Calculated properties

## tetragonal NdAlSi in #109, (001) in-plane biaxial strain of -1.5%
PBE results
cell volume per atom: 21.5 Å^3/atom

## Ta2O5 in Pbam
PBEsol results
cell volume per atom: 17.4 Å^3/atom
measured: Ta2O5 (Pmmm): volume 12.73 Å³/atom (diffraction)

## SrPb in Cmcm
MACE-MPA-0 (machine-learned potential) results
cell volume per atom: 37.2 Å^3/atom
measured: volume 35.66 Å³/atom (diffraction)

## monoclinic ordered Cd0.25Zn0.75O in #8
PBEsol results
cell volume per atom: 12.9 Å^3/atom

## TiSnSi2O8 in Immm
MACE-MPA-0 (machine-learned potential) results
cell volume per atom: 9.7 Å^3/atom

## tetragonal ordered Hf0.5Zr0.5N in #129, (110) in-plane biaxial strain of -3.6%
PET-MAD-S 1.6 (machine-learned potential) results
cell volume per atom: 11.2 Å^3/atom

## cubic V3Ge in #221
LDA results
cell volume per atom: 12.8 Å^3/atom
measured: V3Ge (Pm-3n): volume 13.69 Å³/atom (diffraction)

## hcp Mg in P63/mmc
vdW-DF-cx results
cell volume per atom: 22.9 Å^3/atom
measured: volume 23.79 Å³/atom (diffraction)

## orthorhombic HfNbGeO6 in #44
MACE-MPA-0 (machine-learned potential) results
cell volume per atom: 10.6 Å^3/atom

## monoclinic Al4NPAs2 in #8, (001) in-plane biaxial strain of +3%
MACE-MPA-0 (machine-learned potential) results
cell volume per atom: 19.3 Å^3/atom

## B3Ta3N8 in P-6
PBEsol results
cell volume per atom: 11.1 Å^3/atom

## monoclinic ordered Si0.5Sn0.5 in #8, +0.75% uniaxial strain parallel to [010]
PBE results
cell volume per atom: 27.6 Å^3/atom